When WMoSe2Te2 (Pmn21) is calculated with r2SCAN+rVV10 (remark: doubtful: it includes the strain energy of another functional's geometry), the heat of formation is -0.37 eV/atom. When YGaO3 (R-3c) is calculated with DFT (PBE), the heat of formation is -2.63 eV/atom. When ScPO4 (I-4) is calculated with DFT (PBEsol) (remark: doubtful: it includes the strain energy of another functional's geometry), the heat of formation is -2.90 eV/atom. When a sheet of Y2C2IBr (Cm) (1 layer) is calculated with DFT-LDA (remark: doubtful: it includes the strain energy of another functional's geometry), the heat of formation is -1.19 eV/atom. We ran PBE+D3(BJ) on Sn4Si7Ge (Cm) and found that its heat of formation is 0.14 eV/atom. When Ba2CaZr3O9 (Amm2) is calculated with DFT (PBEsol), the heat of formation is -3.54 eV/atom. We ran BLYP on NaYS2 (R-3m) (remark: doubtful: it includes the strain energy of another functional's geometry) and found that its heat of formation is -2.03 eV/atom. When Sb2Sn2O7 (Fd-3m) is calculated with BLYP (remark: doubtful: it includes the strain energy of another functional's geometry), the heat of formation is -1.25 eV/atom. When HfIn (Pnma) is calculated with PET-OMat-S (machine-learned potential), the heat of formation is 0.01 eV/atom. When PtNiGe2 (P21/m) is calculated with PET-OMat-S (machine-learned potential), the heat of formation is -0.38 eV/atom. When Al4B4P5N3 (Imm2) is calculated with PBE+D3(BJ), the heat of formation is -0.28 eV/atom. When Rb3PtO2 (P42/mnm) is calculated with SevenNet-0+D3(BJ) (machine-learned potential), the heat of formation is -1.01 eV/atom. We ran PET-OMAD-S (machine-learned potential) on Zn4S3Se (Cm) and found that its heat of formation is -0.78 eV/atom. When WSiC2 (P63mc) is calculated with DFT-LDA (remark: doubtful: it includes the strain energy of another functional's geometry), the heat of formation is 0.32 eV/atom. When alpha-cristobalite SiO2 (P41212) is calculated with PW91 (remark: doubtful: it includes the strain energy of another functional's geometry), the heat of formation is -2.88 eV/atom. Experimentally, it has a formation enthalpy of -908.3 kJ/mol (298 K). We ran r2SCAN+D3(BJ)-ATM on DyLaRu6BC3 (P-6m2) (remark: doubtful: the cell isn't fully relaxed) and found that its heat of formation is -0.09 eV/atom. We ran DFT (PBEsol) on SiGe (Pmma) (remark: doubtful: it includes the strain energy of another functional's geometry) and found that its heat of formation is 0.02 eV/atom. When α-BeCl2 (Ibam) is calculated with PET-OMAD-S+D3(BJ) (machine-learned potential), the heat of formation is -1.50 eV/atom. In the lab, it shows a formation enthalpy of -494 kJ/mol (SiS2 type). We ran PET-MAD-S 1.6 (machine-learned potential) on AlGa7As4Sb4 (Pm) and found that its heat of formation is -0.33 eV/atom. We ran DFT (PBE) on SiGe3O8 (Immm) (remark: doubtful: it includes the strain energy of another functional's geometry) and found that its heat of formation is -1.70 eV/atom. We ran DFT (PBEsol) on a 2D slab of TiCrBr5Cl and found that its heat of formation is -1.22 eV/atom. We ran r2SCAN meta-GGA on a sheet of WMoSe3Te (C2/m) (1 layer) (remark: doubtful: it includes the strain energy of another functional's geometry) and found that its heat of formation is -0.53 eV/atom. We ran DFT (PBEsol) on Cs2LiSbBr6 (Amm2) (remark: doubtful: it includes the strain energy of another functional's geometry) and found that its heat of formation is -1.41 eV/atom. When marcasite FeTe2 (Pnnm) is calculated with r2SCAN meta-GGA (remark: doubtful: it includes the strain energy of another functional's geometry), the heat of formation is -0.07 eV/atom. In experiments on it, the formation enthalpy is -17.2 kcal/mol (298 K). When MgNi2O4 (I41/a) is calculated with DFT (PBEsol), the heat of formation is -1.40 eV/atom. When GeSi2N4 (P21/m) is calculated with DFT-LDA (remark: doubtful: it includes the strain energy of another functional's geometry), the heat of formation is -1.03 eV/atom. We ran MACE-MPA-0+D3(BJ) (machine-learned potential) on 2H-SnS2 (P-3m1) and found that its heat of formation is -0.55 eV/atom. As measured, SnS2 (P-3m1) has a formation enthalpy of -148 kJ/mol (CdI2 type). We ran rSCAN on Sn3Si5C4 (Pm) (remark: doubtful: it includes the strain energy of another functional's geometry) and found that its heat of formation is 0.62 eV/atom. When a 2D slab of InGaS2 (R3m) (1 layer) is calculated with PBE+D3(BJ), the heat of formation is -0.58 eV/atom. When ThGeSe (I4/mmm) is calculated with SCAN (remark: doubtful: it includes the strain energy of another functional's geometry), the heat of formation is -1.42 eV/atom. We ran r2SCAN meta-GGA on Li4H8O4I3Cl (Pm) (remark: doubtful: it includes the strain energy of another functional's geometry) and found that its heat of formation is -1.32 eV/atom. We ran DFT (PBE) on SiGeO4 (I41md) (remark: doubtful: it includes the strain energy of another functional's geometry) and found that its heat of formation is -1.97 eV/atom.